Compound & Symmetry & System & Functional & Remark & Computed Eg [eV] & experimental value \\
\hline
cubic Sr6TiO8 & Fm-3m & - & HSEsol & - & 4.60 & - \\
trigonal KAgReBr6 & P312 & - & PBEsol & doubtful & 0.56 & - \\
tetragonal ScBi7O4S8 & I4mm & - & rev-vdW-DF2 & - & 0.83 & - \\
orthorhombic ordered PbSnSe1.5Te0.5 & Pmm2 & - & revTPSS & - & 0.00 & - \\
orthorhombic Ag2GeSSe2 & Cmc2_1 & - & HISS & - & 1.56 & - \\
stishovite (silica) & - & (100) slab, 10.5 Å thin film & r2SCAN & - & 5.57 & bulk SiO2 (P42/mnm): optical gap 8.75 eV (single crystal, 290 K, optical absorption threshold) \\
tetragonal Mg4VO5 & I4/m & (001) slab, 8.5 Å thin film & PBEsol+DMFT & not the ground state & 2.40 & - \\
tetragonal BaGeAs2 & I-42d & (110) slab, 15.8 Å thin film & N12-SX & - & 1.08 & - \\
orthorhombic ordered Hg0.5Zn0.5S0.5Se0.5 & P222_1 & (110) slab, 4.1 Å thin film & WC & - & 1.84 & - \\
tetragonal Ti2Si & I4/mcm & - & HSE06 & - & 0.00 & - \\
AlB2-type TaB2 & P6/mmm & (11-20) surface, 9.3 Å film & PBEsol & - & 0.00 & bulk TaB2 (P6/mmm): band gap 0 eV (metallic, no gap) \\
orthorhombic Sc5PS4 & Immm & - & HSE06 & - & 0.00 & - \\
NaBeP & P4/nmm & (101) surface, 13.0 Å film & sX-LDA & - & 0.84 & - \\
orthorhombic Cu2SnTe3 & Imm2 & (100) slab, 4.3 Å thin film & r2SCAN & - & 0.46 & - \\
hexagonal ScInAl & P-6m2 & (11-20) slab, 11.6 Å thin film & r²SCAN+D3(BJ) & - & 0.00 & - \\
hexagonal Ca9TeSe2C9 & P-62m & - & r2SCAN & - & 1.36 & - \\
orthorhombic La2Cu2O5 & Pbam & (010) slab, 10.4 Å thin film & HSE06 & - & 0.00 & - \\
tetragonal Ba4InO & I4_1/a & (001) slab, 4.5 Å thin film & HSE06 & - & 0.00 & - \\
dehydroxylated pyrophyllite (Al2Si4O11) & - & two-dimensional structure, 2-layer & rVV10 & - & 4.01 & - \\
monoclinic In3Ga3P2Sb2As2 & C2 & - & PBEsol & - & 0.00 & - \\
tetragonal SrCaGe & P4/nmm & - & GW (G0W0 from r²SCAN) & - & 0.98 & - \\
tetragonal Ta3MnRu2 & P4/mmm & - & HSE06 & - & 0.00 & - \\
orthorhombic AgCuNiSn & Ama2 & - & HSEsol & - & 0.00 & - \\
antimonselite (antimony selenide) & - & - & DD-RSH-CAM & - & 1.34 & band gap 1.2 eV (orthorhombic, 0 K, approximate) \\
tetragonal BaIr2BAs & I4mm & (100) slab, 6.0 Å thin film & HSE06 & - & 0.00 & - \\
triclinic ordered KSbS0.5Se1.5 & P1 & - & mBJ & - & 2.01 & - \\
rhombohedral ordered Mg0.5Cd0.5S0.75Te0.25 & R3m & (11-20) slab, 4.2 Å thin film & HSE06 & - & 3.39 & - \\
ScPdGa & - & (001) film, about 8 Å thick & HSE06 & - & 0.00 & - \\
monoclinic ordered FeSi1.25Ge0.75 & C2 & - & TPSSh & - & 0.72 & - \\
rhombohedral BaIrRh2In4 & R-3m & (10-10) slab, 6.5 Å thin film & r²SCAN+SOC & - & 0.00 & - \\
monoclinic MoInO4 & P2_1/c & (001) slab, 7.3 Å thin film & PBEsol & - & 1.55 & - \\
hexagonal VPdS2 & P-6m2 & (11-20) slab, 7.7 Å thin film & HSE06 & - & 0.00 & - \\